First-principles data

Within r²SCAN, MgFeAg2 (space group I4/mmm) is found to have a ΔH_f of 0.09 eV/atom.

Within r²SCAN, Hf2ZrWN6 (space group Pmm2) is found to have a cell volume per atom of 11.0 Å³ per atom.

Within r²SCAN+rVV10, PtGaTaTe5 (space group P6_3mc) is found to have a mass per unit volume of 8.12 g/cm^3, a formation energy ΔE_cp relative to the most competing phases of 100 meV/atom, a cohesive energy (E_coh) of 4.08 eV/atom and a N(E_F) of 0.22 per eV per atom.

TiVO3 (space group R3c) was studied in HSE, where its mean AM spin splitting at the HSE06 level equals 0.027 eV.

BeScON (space group P3m1) was studied in r²SCAN, where its K_0 equals 196 GPa.

cubic Ca2Ge was studied in r²SCAN, where its K_0 equals 38 GPa.

CuBeO2 (space group Pna2_1) was studied in r²SCAN+U (remark: not an altermagnet), where its transport spin polarization for the optimal current direction equals 0.00 %, its max. AM spin splitting equals 0.00 eV and its mean altermagnetic band splitting equals 0.000 eV.

TmTe (space group Fm-3m) was studied in r²SCAN, where its ΔH_f equals -1.39 eV/atom.

Experiment gives Co2VAl (Fm-3m) an ordered moment of 0.92 μB (for Co) and a saturation moment per atom of 0.412 μB (L2_1/B2, partial B2 disorder). Within r²SCAN, Co2VAl (space group Fm-3m) is found to have a maximum atomic magnetic moment μ_max of 1.12 μB, a net magnetization of 0.50 T, a spin polarization ratio at the Fermi energy (absolute value) of 100 % and a FM stabilisation energy against the most favourable competing order of 106 meV per magnetic atom.

Bi2GaSnTe6 (space group P-3m1) was studied in r²SCAN+rVV10, where its mass per unit volume equals 6.86 g/cm^3, its formation energy ΔE_cp relative to the most competing phases equals 42 meV/atom and its cohesive energy (E_coh) equals 2.91 eV/atom.

Li2Mg9Ni4HfO16 (space group I4/mmm) was studied in r²SCAN, where its ΔH_f equals -2.51 eV/atom.

Cu4Bi2O (space group Cmcm) was studied in r²SCAN+rVV10, where its mass per unit volume equals 10.02 g/cm^3, its formation energy ΔE_cp relative to the most competing phases equals 144 meV/atom, its cohesive energy (E_coh) equals 3.67 eV/atom and its N(E_F) equals 0.28 per eV per atom.

PtVSbS6 (space group C2/m) was studied in r²SCAN+rVV10, where its mass per unit volume equals 4.97 g/cm^3, its formation energy ΔE_cp relative to the most competing phases equals 99 meV/atom, its cohesive energy (E_coh) equals 4.09 eV/atom and its N(E_F) equals 0.30 per eV per atom.

MnTh2CN2 (space group Immm) was studied in r²SCAN, where its cell volume per atom equals 14.8 Å³ per atom.

Within r²SCAN+rVV10, Au2O3Se3S (space group P2_1/m) is found to have a magnetic moment of 0.00 Bohr magnetons per atom.

Experiment gives AlN (wurtzite, P63mc) a bulk modulus of 210 GPa (derived from measured elastic constants). Within the RPA on the bulk modulus (on r²SCAN's orbitals), AlN (space group F-43m) is found to have a B_RPA of 207 GPa.